Ca4Pt2FeNiN2 (space group I4/mmm), ε_biax = +1.6% in the (001) plane, all other strains zero; r2SCAN; near-Fermi-level density of states (DOS, window half-width ≈ 0.2 eV): 0.251 states/eV per atom; spin polarisation in the vicinity of the Fermi level: 60.87 %; largest on-site spin moment: 2.232 μB; strain energy: 4.954 meV per atom; mean biaxial stress (tension positive): 2.723 GPa
Mg2ScPd2 (space group C2/m); r2SCAN; lowest zone-center optical phonon frequency (negative if imaginary): 83.76 cm^-1
YScAg4 (space group C2/m), +1% (010) biaxial strain; SevenNet-0 (machine-learned potential); strain energy: 0.874 meV per atom; mean biaxial stress (tension positive): 0.666 GPa
CuAu-ordered AgInSe2; PBEsol; E_f: -0.36 eV/atom; vs observed: AgInSe2 (I-42d): formation enthalpy = -241.8 kJ/mol
CaMgLuWO6 (space group Cm); r2SCAN; lowest zone-center optical phonon frequency (negative if imaginary): 125.2 cm^-1
PbGe3Se2Te2 (space group Cm); HISS; atomic volume: 27.5 Å^3/atom
VSe (space group P6_3/mmc), -2% [0001] uniaxial strain; MACE-MPA-0 (machine-learned potential) (remark: not the ground state); strain energy: 1.189 meV per atom; σ_uniaxial (tensile > 0): -1.026 GPa
Sr3Fe2O5 (space group Immm); r2SCAN; near-Fermi-level density of states (DOS, window half-width ≈ 0.2 eV): 0.213 states/eV per atom; spin polarisation in the vicinity of the Fermi level: -53.29 %; largest on-site spin moment: 3.336 μB; vs observed: ordered moment = 2.76 μB (for Fe, 1.4 K, neutron powder diffraction)
MgSc2SiO6 (space group R-3); r2SCAN+D3(BJ) (remark: without LO-TO splitting); ω_max(Γ): 775 cm^-1
YAlO3 (space group Pnma); r2SCAN; unit-cell parameter a: 5.326 Å; unit-cell parameter b: 7.378 Å; unit cell dimension c: 5.180 Å; mass per unit volume: 5.348 g cm⁻³; mean nearest-neighbour (NN) spacing: 1.972 Å; vs observed: a = 3.68 Å (perovskite, cubic or pseudocubic cell, on the paper's own axes), density = 5.35 g/cm³ (perovskite, from unit-cell volume)
rocksaline MgMoN2, +4.5% (10-10) biaxial strain; r2SCAN; strain energy: 64.71 meV per atom; mean biaxial stress (tension positive): 21.93 GPa
NbO2F (space group Cc); HSE06+D3(BJ); calculated energy band gap: 3.91 eV; vs observed: NbO2F (ReO3 type, Pm-3m): optical gap = 3.1 eV (diffuse reflectance)